According to optB88-vdW, Na2N3Br [P4/mbm] has a computed band gap of 3.1 eV.

At the DFT-r2SCAN level, α-LiIO3 (under an applied pressure of 5 GPa) shows a computed band gap of 3.9 eV. As measured, LiIO3 (P63) at ambient pressure has a band gap of 4.37 eV (room-temperature experimental gap).

At the r2SCAN0 level, ordered Sn0.5Ge0.5O2 [I41md] shows a computed band gap of 4.6 eV.

According to WC, Y2SSe2 [Immm] (biaxially strained by +1.5% in the (100) plane) has a computed band gap of 0.9 eV.